Simulation summary

[GGA-PBEsol] TiWN in Cm, -2.25% biaxial strain in the (001) plane: volume = 11.6 Å³/atom
[LDA] monoclinic Ru2PS2Br in #4, (001) in-plane biaxial strain of +0.75%: volume = 15.7 Å³/atom
[revPBE+D3(BJ)] cubic Rb3Bi in Fm-3m: volume = 46.1 Å³/atom
[PET-OMat-S (machine-learned potential)] α-magnesium sulfate, uniaxial strain ∥ [010]: +0.8%: volume = 11.6 Å³/atom; vs measured: unstrained MgSO4 (Cmcm): volume 11.03 Å³/atom (300 K, diffraction)
[PET-OMat-S (machine-learned potential)] orthorhombic SnPd3 in #59, (100) in-plane biaxial strain of +0.8%: volume = 16.6 Å³/atom; vs measured: unstrained SnPd3 (Pm-3m): volume 15.71 Å³/atom (diffraction)
[GGA-PBE] tetragonal ordered PbHf0.5Ti0.5O3 in #99, (001) in-plane biaxial strain of -2%: volume = 14.0 Å³/atom
[LDA] cubic PdYGe in #216: volume = 20.6 Å³/atom
[GFN1-xTB (tight binding)] hexagonal MoSSe in #187, uniaxial strain ∥ [11-20]: -1.5%: volume = 18.8 Å³/atom
[GGA-PBE] cubic PbLi2 in #227: volume = 21.2 Å³/atom
[r²SCAN+rVV10] tetragonal RuCePO in #129: volume = 15.9 Å³/atom
[PBEsol+U] KLaTi2O6 in I-42m: volume = 11.9 Å³/atom
[GGA-PBEsol] trigonal ordered CuS0.5Se0.5 in #156, (100) in-plane biaxial strain of -1%: volume = 17.5 Å³/atom
[LDA] orthorhombic indium(I) bromide (InBr) in #63: volume = 28.4 Å³/atom; vs measured: volume 32.67 Å³/atom (diffraction)
[rigid-ion Morse (force field)] rhombohedral BTO, uniaxial strain ∥ [0001]: -1% (remark: doubtful): volume = 12.7 Å³/atom; vs measured: unstrained BaTiO3 (R3m): volume 12.84 Å³/atom (diffraction)
[GFN1-xTB (tight binding)] tetragonal ordered In0.5Al0.5P in #115, (001) in-plane biaxial strain of +1%: volume = 24.0 Å³/atom
[LDA] monoclinic AlBN2 in #8, (100) in-plane biaxial strain of -0.8%: volume = 8.7 Å³/atom